Formula & Space group & System & observed & Method & Volume [Å³ per atom] \\
\hline
MAX-phase Mo$_{2}$GaC & - & (0001) biaxial strain, ε = +1.5% & - & PET-OMat-S (machine-learned potential) & 13.7 \\
zinc-blende silicon carbide & - & (111) biaxial strain, ε = -1% & unstrained SiC (F-43m): volume 10.35 Å³/atom (diffraction) & Tersoff (force field) & 9.9 \\
α-quartz silica & - & (0001) biaxial strain, ε = +2.4% & unstrained SiO2 (P3121): volume 12.62 Å³/atom (diffraction) & DFT-PBEsol & 13.5 \\
HfZrTi$_{2}$O$_{8}$ & C222 & -0.8% axial strain in the [001] direction & - & DFT-PBEsol & 12.7 \\
ordered HgSe$_{0.25}$Te$_{0.75}$ & P3m1 & - & - & DFT-PBEsol & 33.2 \\
ordered MoS$_{0.25}$Te$_{1.75}$ & P3m1 & - & - & rev-vdW-DF2 & 24.3 \\
CoPd & R-3m & - & - & EAM (force field) & 13.2 \\
VPtNi & Imm2 & -1% axial strain in the [100] direction & - & MACE-MPA-0 (machine-learned potential) & 13.2 \\
zinc-blende aluminum phosphide & - & (110) biaxial strain, ε = +2.4% & - & DFT-PBE & 21.7 \\
ordered RuGe$_{0.2}$Si$_{0.8}$ & R-3m & - & - & DFT-PBEsol & 12.6 \\
MgLaScO$_{4}$ & I4mm & - & - & DFT-r2SCAN & 12.3 \\
NbZr$_{3}$O$_{8}$ & I4/mmm & - & - & DFT-r2SCAN & 10.8 \\
Na$_{2}$NCl & P-6m2 & - & - & DFT-PBEsol & 18.7 \\
rock-salt zirconium nitride & - & (110) biaxial strain, ε = +4.5% & unstrained ZrN (Fm-3m): volume 11.99 Å³/atom (diffraction) & DFT-PBEsol & 12.5 \\
ZrNbF6 & Fm-3m & - & - & r2SCAN+rVV10 & 17.8 \\
ordered PbGe$_{2.5}$Si$_{2.5}$ & P3m1 & - & - & DFT-PBEsol & 24.1 \\
anti-CdI2-type tantalum hemicarbide & - & (0001) biaxial strain, ε = +2% & unstrained Ta2C (P-3m1): volume 13.77 Å³/atom (293 K, diffraction) & PW91 & 14.4 \\
LaRu3Pb2 & P6/mmm & - & - & PET-OMat-S (machine-learned potential) & 21.4 \\
ordered PbSe$_{0.2}$Te$_{0.8}$ & R-3m & -1.5% axial strain in the [11-20] direction & - & DFT-PBEsol & 32.2 \\
cubic CsGeBr3 & Pm-3m & - & - & DFT (LDA) & 31.0 \\
CrSb2 & Pnn2 & -2.4% uniaxial strain along [010] & unstrained CrSb2 (Pnnm): volume 22.59 Å³/atom (diffraction) & DFT-PBEsol & 21.7 \\
ordered W$_{0.5}$Mo$_{0.5}$O$_{3}$ & Cmm2 & relaxed from Cmm2 form 1 & - & DFT-r2SCAN & 14.1 \\
K3Mo2O7Br & P63/mmc & - & - & PET-OMat-S (machine-learned potential) & 19.9 \\
NaLaSn$_{2}$O$_{6}$ & I-42m & - & - & DFT-PBE & 13.3 \\
ordered HgS$_{0.5}$Se$_{0.5}$ & P3m1 & - & - & DFT-PBEsol & 27.3 \\
CaCdO$_{2}$ & P4/mmm & - & - & WC & 14.3 \\
Ge3Si3N8 & Pm & +3% uniaxial strain along [100] & - & DFT-PBE & 11.8 \\
CaRuO$_{2}$Se & P4/mmm & at p = 10 GPa & - & DFT (LDA) & 14.2 \\
Hf$_{2}$SnSiO$_{8}$ & I-4m2 & (001) biaxial strain, ε = +3% & - & DFT-PBE & 12.6 \\
Ba$_{3}$Sn$_{2}$TiO$_{9}$ & P4/mmm & (100) biaxial strain, ε = +1.6% & - & DFT-PBEsol & 13.8 \\
CdZrNi$_{2}$In & Cmmm & -0.5% axial strain in the [001] direction & - & DFT-PBEsol & 16.6 \\
MoPt$_{2}$ & Immm & - & volume 14.77 Å³/atom (diffraction) & EAM (force field) & 15.4 \\